{"formula": "tetragonal bismuth pyrotitanate", "sg": "P41212, tetragonal", "xc": "HSE06, on the structure from r²SCAN+rVV10", "ion-clamped dielectric constant from the HSE06 hybrid functional": 6.06}
{"formula": "cubic bismuth sesquioxide", "sg": "Fd-3m, cubic", "experimental value": "Bi2O3 (P21/c): linear thermal expansion coefficient = 11 10⁻⁶/K (powder, 295 to 1003 K, high-temperature X-ray diffraction)", "xc": "r²SCAN+rVV10", "orientationally averaged coefficient of linear thermal expansion α_L at 300 K from fully quasiharmonic r²SCAN calculations [10⁻⁶/K]": 15.5, "proportion of the positive part of the thermal expansion coefficient α at 300 K cancelled by phonons with Grüneisen parameter γ < 0, from the r2SCAN functional [%]": 4}
{"formula": "rhombohedral CaFe3Ti4O12", "sg": "R3, rhombohedral", "xc": "HSE06, on the structure from r²SCAN+U", "ε_inf": 5.77}
{"formula": "CaPtO2", "sg": "C2/m", "xc": "r2SCAN meta-GGA", "calculated E_g^dir [eV]": 2.24}